Crystal & Symmetry & Case & Functional & Remark & Result & experimental value \\
\hline
rock-salt magnesia & - & (1 1 0) surface, 16.4 Å film & r2SCAN meta-GGA & - & E_vac − E_VBM 4.83 eV & MgO (Fm-3m): ionisation energy = 6.7 eV (MIES) \\
Fe3O4 & I41/amd & Cu substituting for Fe (4-fold site), 1 in 12 & r2SCAN meta-GGA & - & cell length a 5.919 Å; c lattice constant 8.376 Å; average of the 4 shortest interatomic distances from the doping site 1.973 Å; volume change per atom 0.652 % & - \\
silicon dioxide & - & (001) surface slab, about 9 Å thick & DFT (PBE) & - & E_vac − E_VBM 8.15 eV & - \\
Y2PCl3 & P4/mmm & Te_P defect, 1 in 4 & DFT (PBE) & - & DOS within ~0.4 eV of E_F 0.116 states/eV per atom & - \\
wurtzite gallium(III) phosphide & - & (10-10) surface, 10.0 Å film & DFT (PBE) & - & electron affinity 3.87 eV & GaP (F-43m): electron affinity = 4 eV (300 K) \\
BaCaAl4Ga4 & Cmmm & - & MACE-MPA-0 (machine-learned potential) & - & E_f -0.36 eV/atom & - \\
WMoO6 & Pmc21 & 2D sheet, 1 layer & HSE06@PBE & doubtful & electron affinity 7.18 eV & - \\
cesium chromium trichloride & C2/m & (0 1 0) surface, 7.1 Å film & DFT (PBEsol) & not the ground state & mean nearest-neighbour distance 2.562 Å; film thickness (nucleus to nucleus) 6.501 Å; separation of the closest pair of atoms 2.349 Å & - \\
LiPtF6 & R-3 & neutral F interstitial, 32-atom cell & DFT (PBEsol) & - & maximum atomic displacement in the host lattice 0.406 Å & - \\
ZrVCoSi2 & I-4m2 & - & DFT (PBEsol) & - & DOS within ~0.4 eV of E_F 0.847 states/eV per atom; spin polarisation of the electronic states near the Fermi level 14.74 %; maximum atom-resolved spin moment 0.847 μB & - \\
Ag4In2SnSb & Pmm2 & neutral Ag-on-Sn antisite, 32-atom cell & DFT (PBE) & - & average displacement of first-nearest-neighbor atoms away from the defect site -0.189 Å; maximum atomic displacement in the host lattice 0.905 Å & - \\
NbWSe4 & - & 2D sheet & r2SCAN meta-GGA & - & DOS within ~0.4 eV of E_F 0.447 states/eV per atom & - \\
RhPt & R-3m & neutral V_Pt defect, 32-atom cell & optB88-vdW & - & DOS within ~0.4 eV of E_F 1.517 states/eV per atom & - \\
ZrVSe4 & Pc & (0 1 0) surface, 6.3 Å film & r2SCAN meta-GGA & - & E_vac − E_VBM 5.66 eV & - \\
ZrTa3C4 & P21/m & neutral C vacancy (next to 3 Ta and 3 Zr), 32-atom cell, from the pure elements & DFT (PBE) & - & E_form 0.87 eV & - \\
aluminum monoselenide & C2/m & 2D sheet, 1 layer & r2SCAN+D3(BJ) & - & theoretical minimum vertical band gap 3.038 eV & - \\
TaW2MoS8 & P-6m2 & N_S defect (site 4 of 4), 1 in 24 & PBE+D3(BJ) & - & cell length a 3.181 Å; c lattice constant 24.15 Å; average of the 3 shortest interatomic distances from the doping site 2.023 Å; volume change per atom -0.378 % & - \\
Sn2Ge3Si3 & P3m1 & Mn substituting for Si (site 3 of 3), 1 in 12 & DFT (PBE) & doubtful: the moment doesn't fit the electron count, so bands are partly filled on this k-mesh & M_tot per cell 3.446 μB; maximum atom-resolved spin moment 3.259 μB & - \\
Ti3CN2 & P-3m1 & - & DFT (PBEsol) & - & volume 9.5 Å3/atom & - \\
VNbO4 & P21/c & (010) surface, 9.4 Å film & r2SCAN+D3(BJ) & - & DOS within ~0.2 eV of E_F 0.292 states/eV per atom; spin polarisation of the electronic states near the Fermi level 100 %; maximum atom-resolved spin moment 1.531 μB & - \\
rock-salt vanadium monocarbide & - & Ti_V defect, 6.25% Ti & DFT-LDA & - & cell length a 4.098 Å; average of the 6 shortest interatomic distances from the doping site 2.072 Å; volume change per atom 0.738 % & - \\
SiGe2C5 & I-42m & - & PET-OMat-S (machine-learned potential) & - & bulk modulus B_0 222 GPa & - \\
TiNbO4 & Cmmm & (1 0 0) surface, 13.2 Å film & DFT (PBEsol) & - & DOS within ~0.2 eV of E_F 0.476 states/eV per atom & - \\
3R-tungsten disulphide & R3m & 2D sheet, 1 layer & PBE+D3(BJ) & - & E_vac − E_VBM 5.65 eV & WS2 (R3m): ionisation energy = 5.74 eV (film, 1 layer) \\
Sr2Cu6P5 & I4/mmm & (1 0 1) surface, 12.2 Å film & r2SCAN+D4+SOC & - & DOS within ~0.2 eV of E_F 0.256 states/eV per atom & - \\
Ga4TeSe3 & P3m1 & Al_Ga defect (site 2 of 4), 1 in 16 & DFT-LDA & doubtful: it includes the strain energy of another functional's geometry & ΔE_sub -0.09 eV & - \\
MgZnO2 & P3m1 & Ga_Zn defect (site 2 of 2), 1 in 8 & DFT (PBEsol) & - & theoretical max. energy gap near E_F 1.310 eV; theoretical energy separation between the highest filled and lowest empty states 0.000 eV & Mg0.5Zn0.5O (alloy): band gap = 4.5 eV (film, metastable solid solution) \\
Li2AgPb & F-43m & (110) surface, 9.4 Å film & PET-MAD-S 1.6 (machine-learned potential) & - & surface energy σ 0.61 J/m² & - \\
GaAl3Sb4 & R3m & (11-20) surface, 4.4 Å film & DFT (PBEsol) & - & E_vac − E_VBM 5.07 eV & - \\
In4Sn3Pb & I-42m & Al_Pb defect, 1 in 4 & PET-OMAD-S (machine-learned potential) & - & ΔE_sub 0.33 eV & - \\
LiCuIn2Te4 & I-4 & - & DFT (PBEsol) & - & G_VRH 14.88 GPa; Young's modulus (Voigt–Reuss–Hill average) 39.30 GPa; enthalpy of mixing ΔH_mix from the I-42d end members CuInTe2 and LiInTe2 5.103 meV atom⁻¹; Poisson's ratio (Hill) 0.321; longitudinal wave speed c_L in a polycrystal 3.215 km s⁻¹; transverse acoustic velocity v_T in polycrystalline form 1.651 km s⁻¹ & - \\
GaAl4P5 & I-4 & neutral V_Al defect, 30-atom cell & DFT-LDA & doubtful: the moment doesn't fit the electron count, so bands are partly filled on this k-mesh & M_tot per cell 2.771 μB; maximum atom-resolved spin moment 0.196 μB & - \\